Calculated properties

## AgCu3Li4Sr4O8 (#6)
DFT-PBEsol results
ΔE_mix vs. P-4m2 SrLiCuO2 and P-4m2 SrLiAgO2: -8.303 meV atom⁻¹
directionally averaged hole effective mass (harmonic mean): 1.000 mₑ

## Co2Mo (#194)
DFT-PBEsol results
remark: without LO-TO splitting
highest phonon wavenumber at q = 0 (without LO–TO splitting): 422 cm⁻¹

## RhLaMgSi2 (#119), Sb-on-Si substitution (SbSi), site fraction 1/10
DFT-HSE06 results
ΔE_sub: -0.32 eV

## antiperovskite PtCr3N
DFT-PBEsol results
remark: not the ground state; doubtful
density of states within about 0.4 eV of the Fermi energy: 1.252 states/eV per atom

## Ti6Ni7 (R-3m)
DFT-PBEsol results
density of states within about 0.4 eV of the Fermi energy: 1.121 states/eV per atom
Voigt–Reuss–Hill shear modulus: 85.75 GPa
E_VRH: 222.2 GPa
elastic constant C11: 324.9 GPa
elastic constant C12: 125.1 GPa
elastic constant C13: 105.7 GPa

## (001)-oriented CuMo5Nb6 surface (#71), 13.5 Å slab
DFT-HSE06 results
workfunction: 4.77 eV

## L12 InPt3, Ca-on-In substitution (CaIn), site fraction 1/8
rMS-RPBEl results
density of states within about 0.4 eV of the Fermi energy: 0.693 states/eV per atom

## ordered Hf0.5Ti0.5O2 (#13)
DFT-r2SCAN results
remark: doubtful: the cells may differ in a second way, such as a distortion that only some of them made, so their differences needn't come from the stated change
average distance between Hf and its 8 nearest neighbours: 2.323 Å

## (010)-oriented HgCdMgTe3 surface (#8), 4.6 Å slab
SCAN+rVV10 results
electron affinity (EA): 3.47 eV

## Li2BrI (Cm), (010) surface, 8.6 Å film
DFT (LDA) results
VBM depth below vacuum: 6.70 eV

## D019 Ti3In (P63/mmc), Y substituting for In, 1 in 6
HSE03 results
density of states within about 0.4 eV of the Fermi energy: 0.828 states/eV per atom

## (101)-oriented Ru2Ti3 surface (#123), 6.0 Å slab
r2SCAN+rVV10 results
theoretical electronic band gap: 0.00 eV

## ordered Sn0.5Ge0.5Si2N4 (#6)
GFN1-xTB (tight binding) results
volume per atom: 11.7 Å^3/atom

## manganese aluminum (MnAl) (#123), Sb-on-Al substitution (SbAl), site fraction 1/16
DFT-r2SCAN results
remark: doubtful: it includes the strain energy of another functional's geometry
ΔE_sub: 1.41 eV

## Ag2Au8Cr (#2)
PET-OMat-S (machine-learned potential) results
remark: not the ground state
B0: 108 GPa

## GaB3N4 (#215)
PBEsol+D3 results
E_form: -0.84 eV/atom

## SnHfS3Se (#2), Cl-on-Se substitution (ClSe), site fraction 1/4
HSE06+D3(BJ) results
theoretical largest spacing between adjacent energy levels near the Fermi level: 1.422 eV
theoretical HOMO-LUMO energy gap ΔEHL: 0.000 eV

## BiFeBa2O6 (#225)
DFT-HSE06 results
remark: not the ground state
magnetic moment: 0.30 μ_B/atom

## (010)-oriented ordered InAs0.5Sb0.5 surface (#12), 10.1 Å slab
DFT-HSE06 results
theoretical electronic band gap: 0.00 eV
observed: InAs0.5Sb0.5 (alloy, zinc blende, F-43m): band gap 0.11 eV (film, 5 K, magneto-infrared transmission)

## Ca5Hg3 (Fmmm), In substituting for Hg (9-fold site), 1 in 12
DFT-r2SCAN results
lattice parameter a: 11.40 Å
b: 11.54 Å
c-axis lattice parameter: 15.05 Å
⟨dNN⟩ (dopant site, 9-fold coordination): 3.229 Å
per-atom volume change ΔV/V0: 0.646 %

## NbRh3 (Pm-3m), (311) surface, 5.8 Å film
DFT-HSE06 results
theoretical electronic band gap: 0.00 eV

## (100)-oriented W5Nb4 surface (#139), 14.4 Å slab
DFT (LDA) results
density of states within about 0.2 eV of the Fermi energy: 0.839 states/eV per atom

## Sc4Sb2AsTe (#10), Ge-on-As substitution (GeAs), site fraction 1/4
DFT-r2SCAN results
density of states within about 0.4 eV of the Fermi energy: 0.298 states/eV per atom

## La2Cu3Al (P63/mmc), (10-10) surface, 9.6 Å film
DFT-PBEsol results
density of states within about 0.2 eV of the Fermi energy: 0.738 states/eV per atom